{"formula": "SnSrHf2O6", "sg": "Amm2", "xc": "r2SCAN", "formation enthalpy [eV per atom]": -3.13}
{"formula": "Pt", "xc": "GFN1-xTB (tight binding)", "C11 [GPa]": 196.5, "C12 [GPa]": 191.9, "C44 [GPa]": -23.34, "lab value": "C11 348.7 GPa (single crystal, 300 K, inelastic X-ray scattering), C12 251 GPa (fcc), C44 77 GPa (fcc)"}
{"formula": "PdCo", "sg": "R-3m", "xc": "vdW-DF-cx", "remark": "not the ground state", "DOS near E_F (about ±0.4 eV) [states/eV per atom]": 1.576, "largest local magnetic moment (spin contribution) [Bohr magnetons]": 1.798, "lab value": "PdCo (phase not stated): ordered moment 2 μB (for Co, neutron diffraction)"}
{"formula": "VMoS3Se", "sg": "P3m1", "case": "-2.4% biaxial strain in the (0001) plane", "xc": "PBE+D3(BJ)", "volume per atom [Å^3/atom]": 16.7}
{"formula": "TiO2", "sg": "Pnma", "case": "-1.5% biaxial strain in the (001) plane", "xc": "PBEsol", "longest Ti–neighbour distance in the first coordination sphere [Å]": 1.995}
{"formula": "LaGdO2S", "sg": "P3m1", "case": "-1.5% uniaxial strain along [11-20]", "xc": "MACE-MPA-0 (machine-learned potential)", "volume per atom [Å^3/atom]": 18.5}
{"formula": "WHfO5", "sg": "Pmn21", "case": "at 8 GPa", "xc": "PBE", "conduction-band effective mass [m0]": 0.67}
{"formula": "LiInW2O8", "sg": "C2/c", "case": "+4.5% shear strain between [100] and [010]", "xc": "PBEsol", "nearest-neighbor distance averaged over all atoms [Å]": 1.885, "shortest W–neighbor distance in the first coordination shell [Å]": 1.788, "longest W–neighbour distance in the first coordination sphere [Å]": 2.221}
{"formula": "ordered Si0.5Ge0.5", "sg": "Pmma", "case": "+3% biaxial strain in the (010) plane, other dimensions held", "xc": "PBEsol", "remark": "without LO-TO splitting", "highest optical phonon frequency at Γ [cm⁻¹]": 435, "lab value": "Si0.5Ge0.5 (diamond-type random alloy, Fd-3m): highest zone-centre phonon 490 cm⁻¹ (film, 300 K, Raman scattering)"}
{"formula": "PdLi2H4", "sg": "I4/mmm", "xc": "LDA", "remark": "doubtful: it includes the strain energy of another functional's geometry", "formation enthalpy [eV per atom]": -0.43}
{"formula": "GaAuNI", "sg": "R3m", "xc": "rev-vdW-DF2", "volume per atom [Å^3/atom]": 21.2}
{"formula": "Al2GaLuO6", "sg": "R3", "case": "+1.2% biaxial strain in the (10-10) plane", "xc": "CHGNet 0.3.0 (machine-learned potential)", "energy difference ΔE with respect to the unstrained lattice [meV atom⁻¹]": 2.473, "half-trace of the in-plane stress tensor (compression negative) [GPa]": 3.084}
{"formula": "WMoS3Se", "sg": "P3m1", "xc": "PBE+D3(BJ)", "a-axis length [Å]": 3.181, "unit cell dimension c [Å]": 24.56, "crystal density [g/cm³]": 7.022, "nearest-neighbor distance averaged over all atoms [Å]": 2.436}
{"formula": "Hf4S7Se", "sg": "Pm", "xc": "PBE", "hole effective mass m_h* harmonically averaged over directions [m0]": 0.338}
{"formula": "Zn4CuMgO6", "sg": "P3m1", "xc": "PBE", "remark": "doubtful", "DOS near E_F (about ±0.4 eV) [states/eV per atom]": 0.247, "spin polarization near the Fermi level [%]": -31.67}
{"formula": "LiBrF6", "sg": "R-3", "xc": "PBEsol", "crystal density [g/cm³]": 2.752, "nearest-neighbor distance averaged over all atoms [Å]": 1.919, "a-axis length [Å]": 8.753, "unit cell dimension c [Å]": 5.480, "avg. NN distance at the Li site (12 neighbors) [Å]": 2.783}
{"formula": "Co3Fe4Mn", "sg": "Cmm2", "case": "-0.75% biaxial strain in the (001) plane", "xc": "PBE", "longest Fe–neighbour distance in the first coordination sphere [Å]": 2.476, "strain perpendicular to the (001) plane [%]": 0.525}
{"formula": "NiPtSi2", "sg": "Pmc21", "case": "+3.6% uniaxial strain along [010]", "xc": "CHGNet 0.3.0 (machine-learned potential)", "volume per atom [Å^3/atom]": 14.0}
{"formula": "Cu2In2S3Se", "sg": "C2", "case": "-0.5% biaxial strain in the (001) plane", "xc": "PBEsol", "longest Cu–neighbour distance in the first coordination sphere [Å]": 2.427, "strain perpendicular to the (001) plane [%]": 0.582}
{"formula": "ordered Sn0.5Si0.5O2", "sg": "F-43m", "xc": "SevenNet-0 (machine-learned potential)", "polycrystalline shear modulus in the Voigt-Reuss-Hill approximation [GPa]": 23.74, "VRH Young's modulus [GPa]": 66.09, "C11 [GPa]": 118.5, "C12 [GPa]": 93.65, "C44 [GPa]": 36.56, "Poisson's ratio ν_H in the Hill approximation": 0.392}
{"formula": "TiMoN2", "sg": "R-3m", "xc": "PET-OMat-S (machine-learned potential)", "remark": "without LO-TO splitting", "highest optical phonon frequency at Γ [cm⁻¹]": 525}
{"formula": "MnCdTe2", "sg": "R3m", "case": "spins ferromagnetic", "xc": "mBJ", "largest local magnetic moment (spin contribution) [Bohr magnetons]": 4.379}
{"formula": "AlIn3Cu4O8", "sg": "P2/m", "xc": "HSE06", "calculated band gap [eV]": 1.92}
{"formula": "MoTi", "sg": "Cmmm", "xc": "PET-OMat-S (machine-learned potential)", "remark": "without LO-TO splitting", "highest optical phonon frequency at Γ [cm⁻¹]": 221}
{"formula": "Na3Cl2Br", "sg": "I4/mmm", "xc": "GW (G0W0 from PBE)", "calculated minimum direct band gap [eV]": 7.474}
{"formula": "fluorite-type CoSi2", "sg": "Fm-3m", "case": "+1.6% biaxial strain in the (001) plane, other dimensions held", "xc": "rev-vdW-DF2", "wavenumber of the lowest-lying optical phonon at the Brillouin zone centre (negative if imaginary) [cm⁻¹]": 298.3}
{"formula": "Zn2HgBeTe4", "sg": "C2", "case": "+0.8% biaxial strain in the (001) plane", "xc": "PBEsol", "a-axis length [Å]": 8.617, "b [Å]": 24.63, "unit cell dimension c [Å]": 6.049, "crystal density [g/cm³]": 6.265, "nearest-neighbor distance averaged over all atoms [Å]": 2.599, "shortest Hg–neighbor distance in the first coordination shell [Å]": 2.782}
{"formula": "RuCo", "sg": "P3m1", "xc": "PBE", "remark": "doubtful: it includes the strain energy of another functional's geometry", "formation enthalpy [eV per atom]": 0.15}
{"formula": "GeSi5C6", "sg": "P31m", "case": "+0.5% biaxial strain in the (10-10) plane", "xc": "GFN1-xTB (tight binding)", "volume per atom [Å^3/atom]": 11.6}
{"formula": "AgLaO2", "sg": "R-3m", "case": "-1% uniaxial strain along [0001]", "xc": "PBE", "calculated minimum direct band gap [eV]": 2.973}
{"formula": "NiO", "sg": "R-3m", "case": "+3% uniaxial strain along [11-20]", "xc": "PBEsol", "volume per atom [Å^3/atom]": 8.8, "lab value": "unstrained NiO (Fm-3m): volume 9.11 Å³/atom (diffraction)"}
{"formula": "MnHfSr2O6", "sg": "P4/mmm", "xc": "PBE", "remark": "not the ground state", "volume per atom [Å^3/atom]": 12.9}